InMn2AlSn2 (space group P4mm), spins ferromagnetic by PBE → lattice constant a 4.304 Å, c-axis lattice parameter 6.363 Å, mass density 6.892 g/cm^3, ⟨d_NN⟩ 2.746 Å
InAlO3 (space group I4/mcm) by PBE → formation energy from the elements -2.10 eV atom⁻¹
altaite (lead telluride) by LDA (remark: without LO-TO splitting) → top zone-centre optical mode 25 1/cm; vs lab value: highest zone-centre phonon 31.69 cm⁻¹ (300 K, zone-centre TO phonon)
PbWS2Se2 (space group P2/m), -0.8% uniaxial strain along [001] by rev-vdW-DF2 → mean atomic volume 23.0 Å^3/atom